Computed values

Q: What does PET-OMat-S (machine-learned potential) give for Co3Ti [#139]?
A: The formation energy is -0.20 eV/atom.

Q: What does DFT-r2SCAN give for Hg2La [#191] (-2% biaxial strain in the (0001) plane) (remark: without LO-TO splitting)?
A: The highest zone-center phonon frequency is 127 cm-1.

Q: What does DFT-PBE give for MnFe2Pt [Pmm2]?
A: The volume is 13.4 Å³/atom.

Q: What does DFT-r2SCAN give for MgKAs [#129] (remark: without LO-TO splitting)?
A: The highest zone-center phonon frequency is 302 cm-1.

Task: estimate the DFT-PBE result for MnCrB8 [#12].
Answer: density 4.356 g/cm³, mean distance to the nearest neighbour 1.791 Å, lattice constant a 7.176 Å, lattice constant b 2.897 Å, lattice constant c 7.169 Å and β of the conventional cell 98.28 °

Q: What does DFT-r2SCAN give for AlGa2ScO6 [#146] (remark: doubtful)?
A: The hole mass (harmonic mean over directions) is 2.063 m_e.

Task: estimate the HSEsol result for ScInNa2F6 [#225].
Answer: computed smallest direct gap 3.266 eV

Task: estimate the rev-vdW-DF2 result for Na2S [#136].
Answer: hole mass (harmonic mean over directions) 0.994 m_e

Q: What does PET-OMat-S (machine-learned potential) give for Mn5CdSe [P4/mmm] (+1.6% biaxial strain in the (001) plane)?
A: The energy relative to the unstrained cell is 2.842 meV/atom and the mean in-plane stress, positive in tension is 1.685 GPa.

Task: estimate the DFT-PBE result for AgSbS2 [R-3m] (remark: without LO-TO splitting).
Answer: highest zone-center phonon frequency 239 cm-1

Q: What does PET-OMat-S (machine-learned potential) give for NiCu3Al3 [Cm] (remark: without LO-TO splitting)?
A: The highest zone-center phonon frequency is 371 cm-1.

Q: What does rigid-ion Morse (force field) give for fluorite ZrO2 (at 4 GPa)?
A: The volume is 10.9 Å³/atom.
Measurements on ZrO2 (Fm-3m) at ambient pressure find a volume of 10.99 Å³/atom (diffraction).

Q: What does DFT-r2SCAN give for fluorite-type SrCl2 [#225]?
A: The shear modulus (Hill average) is 15.17 GPa, the Young's modulus (Hill average) is 40.19 GPa, the elastic constant C11 is 74.34 GPa, the elastic constant C12 is 20.10 GPa and the elastic constant C44 is 10.07 GPa.
As measured, it has a shear modulus of 14.34 GPa (fluorite, single crystal, 300 K, isotropic Hill average from single-crystal elastic constants, ultrasonic pulse), a C11 of 70.2 GPa (195 K, ultrasonic pulse echo), a C12 of 16.4 GPa (195 K, ultrasonic pulse echo) and a C44 of 9.72 GPa (195 K, ultrasonic pulse echo).

Task: estimate the PBE+U result for EuOs2C2 [Fddd].
Answer: lattice constant a 6.220 Å, lattice constant b 9.246 Å and lattice constant c 10.07 Å

Task: estimate the BLYP result for a free-standing 2D crystal of Sc5BiSe2Te7.
Answer: mean electron effective mass 0.62 m_e

Q: What does PET-OMat-S (machine-learned potential) give for Hf4W3 [Imm2]?
A: The formation energy is 0.31 eV/atom.

Task: estimate the GFN1-xTB (tight binding) result for Sn [#194].
Answer: lowest optical phonon at the zone centre (negative if imaginary) 24.47 cm⁻¹

Task: estimate the DFT-PBE result for NaFeO2 [C2/m] (-0.75% biaxial strain in the (001) plane).
Answer: longest distance from O to its first shell of neighbours 2.102 Å and strain normal to the (001) plane 0.386 %

Q: What does DFT-PBEsol give for InAg3Au [#160]?
A: The formation energy is 0.02 eV/atom.

Q: What does DFT-PBEsol give for Zr4PtZn [C2/m] (+1% uniaxial strain along [100])?
A: The lattice constant a is 11.43 Å, the lattice constant b is 3.297 Å, the lattice constant c is 6.503 Å, the density is 8.828 g/cm³, the mean distance to the nearest neighbour is 2.871 Å and the shortest distance from Zr to its first shell of neighbours is 2.860 Å.

Q: What does GW (G0W0@PBE) give for ordered Hf0.5Ti0.5S2 [#164] (+2% biaxial strain in the (0001) plane)?
A: The computed smallest direct gap is 1.250 eV.

Task: estimate the MS2 result for Ta3WSeTe7 [#6] (remark: doubtful: it includes the strain energy of another functional's geometry).
Answer: formation energy -0.33 eV/atom

Task: estimate the non-SCC DFTB (tight binding) result for 14H-SiC.
Answer: volume 10.5 Å³/atom
Measurements on it find a volume of 10.35 Å³/atom (diffraction).

Q: What does PET-OMAD-S (machine-learned potential) give for Ga3AlN4 [Pm] (-1% biaxial strain in the (001) plane)?
A: The energy relative to the unstrained cell is 2.614 meV/atom and the mean in-plane stress, positive in tension is -3.796 GPa.

Task: estimate the GFN1-xTB (tight binding) result for NbTi3O8 [P63mc].
Answer: density of states within about 0.4 eV of the Fermi level 0.404 states/eV per atom and energy relative to the C2/m structure 136.5 meV/atom

Q: What does DFT-PBEsol give for Zn2La [#191] (at 3 GPa)?
A: The volume is 20.4 Å³/atom.
Experiment gives Zn2La (Imma) at ambient pressure a volume of 23.00 Å³/atom (diffraction).

Q: What does SevenNet-l3i5 (machine-learned potential) give for RuCo3NiSi10 [Imm2] (remark: doubtful: it relaxed to a cell whose proportions differ from the given one's by over 8%)?
A: The formation energy is -0.45 eV/atom.

Task: estimate the DFT-PBEsol result for LaZn5 [P6/mmm] (-2.4% biaxial strain in the (0001) plane).
Answer: density of states within about 0.2 eV of the Fermi level 0.351 states/eV per atom and mean in-plane stress, positive in tension -4.178 GPa

Q: What does DFT-PBEsol give for Co2PF [#166] (at 2 GPa)?
A: The volume is 9.9 Å³/atom.

Q: What does GLLB-SC give for NaInTe2 [I4/mcm] (at 1 GPa)?
A: The hole mass (harmonic mean over directions) is 0.528 m_e.

Q: What does SevenNet-0 (machine-learned potential) give for MnMoB2 [#109]?
A: The volume is 9.4 Å³/atom.

Q: What does SCAN give for ordered Sc0.5In0.5N [#25] (-0.75% biaxial strain in the (001) plane)?
A: The computed band gap is 1.75 eV.